We ran GGA-PBE on Mg2TiGeO6 (R3) (-0.5% biaxial strain in the (0001) plane) and found that its volume is 10.2 Å³/atom.
When ordered Hf0.75Ti0.25Te2 (P2/m) (-0.75% equibiaxial strain in (001)) is calculated with PBE+D3(BJ), the volume is 27.3 Å³/atom.
When Pt3Ge2 (Cmcm) (uniaxial strain ∥ [010]: -1.2%) is calculated with GGA-PBEsol, the volume is 15.9 Å³/atom. As measured, unstrained Pt3Ge2 (Pnma) has a volume of 15.83 Å³/atom (diffraction).
When Si4C3Ge (Cm) is calculated with PET-OMAD-S (machine-learned potential), the volume is 12.4 Å³/atom.
When Fe3Co2Cu7 (P-4m2) (P = 8 GPa) is calculated with MACE-MPA-0 (machine-learned potential), the volume is 11.4 Å³/atom.
We ran SCAN on TaTiN2 (Imm2) and found that its volume is 10.2 Å³/atom.
When Cd3STe2 (Cm) (P = 2 GPa) is calculated with GGA-PBE, the volume is 31.3 Å³/atom.
When ordered Hf0.5Ti0.5VO4 (P2) (P = 1.5 GPa) is calculated with GGA-PBEsol, the volume is 11.5 Å³/atom.
When YNbO4 (P2/c) is calculated with GGA-PBEsol, the volume is 12.0 Å³/atom. In the lab, YNbO4 (C2/c) shows a volume of 12.36 Å³/atom (diffraction).
When lanthanum lutetium oxide (LaLuO3) (P3m1) is calculated with GGA-PBEsol, the volume is 14.3 Å³/atom.
We ran MACE-MPA-0 (machine-learned potential) on Fe3Co2Ni2 (Cm) (+4.5% equibiaxial strain in (010)) and found that its volume is 12.1 Å³/atom.
We ran PBE+D3(BJ) on wurtzite HgTe (P63mc) and found that its volume is 35.0 Å³/atom. In the lab, HgTe (F-43m) shows a volume of 33.85 Å³/atom (diffraction).
When ordered InSe0.5S0.5 (Pmn21) is calculated with GGA-PBEsol, the volume is 24.3 Å³/atom.
We ran GGA-PBEsol on Si5C3Ge2 (R3m) (P = 5 GPa) and found that its volume is 13.0 Å³/atom.
We ran GGA-PBEsol on GaSb4As5 (Cm) and found that its volume is 29.3 Å³/atom.
When ordered SrHf0.5Ti0.5O3 (P4/mmm) (P = 15 GPa) is calculated with GGA-PBE, the volume is 12.3 Å³/atom.